DFT results

formula	symmetry	experimental value	method	result
In₃AgZr₄	I4/mmm	-	DFT (r2SCAN)	elastic constant (C11) 142 GPa; elastic constant (C12) 75.7 GPa; elastic constant (C13) 88.8 GPa; elastic constant (C33) 138 GPa; elastic constant (C44) 77.6 GPa; elastic constant (C66) 19.1 GPa
Zn₃CuNi₂Sc₃	P6̄2m	-	DFT (r2SCAN)	reflectance (450 nm) 56 %; reflectance (550 nm) 58 %; reflectance (633 nm) 54 %; reflectance (650 nm) 54 %
Fe₃Nb₂Ge	P6₃/mmc	-	DFT (r2SCAN)	mean Bader basin volume (Nb) 14.9 Å³; mean Bader basin volume (Fe) 12.5 Å³; mean Bader basin volume (Ge) 15.8 Å³
YInTeO6	P-31c	-	DFT (r2SCAN)	energy above hull 34 meV/atom; cohesive energy 5.02 eV/atom; density 5.99 g/cm³; formation energy with spin-orbit coupling -2.142 eV/atom
InPdCe	P6̄2m	volume = 22.95 Å³/atom (293 K, diffraction)	DFT (r2SCAN)	volume 23.4 Å³/atom
Nb₂EuK₂O₇	I4/mmm	-	hybrid DFT (HSE06)	calculated least direct gap 0.30 eV
InAgTe₂	R3m	-	r2SCAN+rVV10	nearest neighbours (Ag–Te) 2.71 Å; nearest neighbours (In–Te) 2.71 Å
Ce₂NaBr₆	P3̄1m	-	r2SCAN+U	distance to the next valence band of its spin 1.08 eV
GaRuCoSi	F4̄3m	-	DFT (r2SCAN)	electrons per atom (filled shells, Co 3d) 8.0; band centre from the Fermi level (filled shells, Co 3d) -2.24 eV; electrons per atom (filled shells, Ru 4d) 7.6; band centre from the Fermi level (filled shells, Ru 4d) -3.28 eV; electrons per atom (filled shells, Ga 4s) 1.0; band centre from the Fermi level (filled shells, Ga 4s) -8.56 eV
Sn₂Pd₅Y	Immm	-	DFT (r2SCAN)	mean Bader charge (Y) 1.78 e; mean Bader charge (Pd) -0.62 e; mean Bader charge (Sn) 0.66 e
VC₂O₆	P2₁/c	-	r2SCAN+U	elastic constant (C46) -3.2 GPa
CsMo3S3	P63/m	-	DFT (r2SCAN)	mean Bader basin volume (Cs) 37.8 Å³; mean Bader basin volume (Mo) 14.3 Å³; mean Bader basin volume (S) 29.8 Å³
HfPaCe₂N₄	P2/m	-	DFT (r2SCAN)	states at Fermi level with spin-orbit coupling 0.64 per eV per atom
GeIrTe₄	C2/m	-	r2SCAN+rVV10	band centre from the Fermi level (filled shells, Te 5s) -11.46 eV; electrons per atom (filled shells, Te 5p) 4.1; band centre from the Fermi level (filled shells, Te 5p) -3.25 eV
GaMgNaF₆	P3̄1c	-	DFT (r2SCAN)	mean electron effective mass 0.60 m_e
YNi2Ga3	Cmcm	-	DFT (r2SCAN)	volume 15.7 Å³/atom
La3Pd7Ga2	I4/mmm	-	DFT (r2SCAN)	plasma frequency 3.18 eV; rms Fermi velocity 4.26 ×10⁵ m/s; resistivity times mean free path 24.3 ×10⁻¹⁶ Ω m²; lowest plasma frequency 3.08 eV; highest plasma frequency 3.37 eV; resistivity times mean free path along best axis 23.6 ×10⁻¹⁶ Ω m²
K₃HCl₂	Immm	-	r2SCAN+rVV10	quadrupole coupling size (Cl) 0.852 MHz; highest NQR line (Cl) 0.442 MHz
MnWP₂	P6₃/mmc	-	DFT (r2SCAN)	states at Fermi level with spin-orbit coupling 0.42 per eV per atom; cohesive energy with spin-orbit coupling 4.90 eV/atom
WMnLaRbO₆	P2₁	-	r2SCAN+U	field gradient Vzz (Rb) 1.89 ×10²¹ V/m²; field gradient's asymmetry (Rb) 0.78; quadrupole coupling size (Rb) 6.11 MHz; highest NQR line (Rb) 3.35 MHz; field gradient Vzz (La) -9.64 ×10²¹ V/m²; field gradient's asymmetry (La) 0.35
Co3Ir	P-6m2	-	DFT (r2SCAN)	absorption of a small sphere in water (400 to 700 nm) 9.5 μm²/μm³; absorption of a small sphere in water (700 to 1350 nm) 3.2 μm²/μm³
Sr3Pd3Zn	Cmcm	-	DFT (r2SCAN)	bulk modulus 51 GPa
GaIr₅Sc₆	Immm	-	DFT (r2SCAN)	states at the Fermi level per eV per atom of its element (Sc 3d) 0.093; states at the Fermi level per eV per atom of its element (Ir 5d) 0.17; states at the Fermi level per eV per atom of its element (Ga 4s) 0.066; states at the Fermi level per eV per atom of its element (Ga 4p) 0.19
AlY₂Ca	P4/mmm	-	DFT (r2SCAN)	mean Bader basin volume (Ca) 20.5 Å³; mean Bader basin volume (Y) 32.9 Å³; mean Bader basin volume (Al) 35.9 Å³